First-principles data

Sn$_2$Si$_3$CGe$_4$(010) slab (Cm), 7.8 Å film by DFT (PBE) → average distance from each atom to its closest neighbor 2.264 angstrom, film thickness t from the outermost nuclear positions 7.231 angstrom, smallest interatomic separation 1.797 angstrom
Zr2GeSiO8 (I-4) by SevenNet-l3i5 (machine-learned potential) → formation enthalpy -2.75 eV per atom
Sc$_2$Ta$_2$Al$_3$ (Cmmm), neutral Al-on-Sc antisite (AlSc), 28-atom cell by DFT (PBEsol) → average displacement of first-nearest-neighbor atoms away from the defect site -0.003 angstrom, maximum atomic displacement in the host lattice 0.060 angstrom
PtS2 (P-3m1) by DFT (PBE) (remark: doubtful: it includes the strain energy of another functional's geometry) → formation enthalpy -0.33 eV per atom; vs lab value: formation enthalpy -26.64 kcal/mol (298 K)
orthorhombic ZnGeN$_2$(100) slab, 5.4 Å film by DFT (PBE) → EA 3.72 eV
Ga$_2$AlAs$_2$Sb(100) slab (I$\bar{4}$m2), 8.4 Å film by DFT (PBEsol) → IP 4.81 eV
ZnSiN2 (R3m), (11-20) surface, 9.2 Å film by PET-OMat-S (machine-learned potential) → surface energy σ 1.01 J m-2
MgCdZnO$_3$ (P3m1), Mn substitutional on Zn (MnZn), 1 in 4 by DFT (PBE) (remark: doubtful) → energy of substitution -0.03 eV
Zr$_6$P$_2$O (C2/m), neutral P vacancy (VP), 27-atom cell, from the pure elements by DFT (PBE) (remark: doubtful: it includes the strain energy of another functional's geometry) → formation energy 4.48 eV
Ga$_2$NP(11$\bar{2}$0) slab (R3m), 5.3 Å film by DFT (PBE) → average distance from each atom to its closest neighbor 2.031 angstrom, film thickness t from the outermost nuclear positions 4.380 angstrom, smallest interatomic separation 1.881 angstrom
Mg$_2$Cd$_3$Te$_5$ (Cm), Li substitutional on Mg (LiMg) (site 2 of 2), 1 in 6 by r2SCAN meta-GGA → computed largest spacing between adjacent energy levels near the Fermi level 1.655 eV, computed energy separation between the highest filled and lowest empty states 0.000 eV; vs lab value: Cd0.6Mg0.4Te (alloy, F-43m): band gap 2.35 eV (film, 5 K)
Os$_2$CrFeSb$_6$As$_2$ (Cm) by PET-OMat-S (machine-learned potential) → shear modulus (VRH average) 68.57 GPa, Hill-averaged Young's modulus 169.9 GPa, Γ-point frequency of the computational cell's topmost phonon branch 305.7 cm-1, energy of mixing ΔE$_{mix}$ (reference states: OsFeSb$_3$As and OsCrSb$_3$As, both in space group Pm) -6.483 meV per atom
Na$_4$Li$_2$CdBr$_8$ (I4/mmm) by DFT (PBEsol) → electron band mass 0.38 m_e
1T-HfS2 (P-3m1), sheet, 4 layers by PBE+D3(BJ) → EA 5.22 eV
SiGe (P3m1), neutral Si vacancy (next to 4 Si), 32-atom cell, Ge-rich by DFT-LDA (remark: doubtful: it includes the strain energy of another functional's geometry) → formation energy 3.52 eV
keatite (SiO$_2$) by PBE0@PBE → computed smallest valence-to-conduction band gap at the same k-point 8.322 eV; vs lab value: SiO2 (P42/mnm): optical gap 8.75 eV (single crystal, 290 K, optical absorption threshold)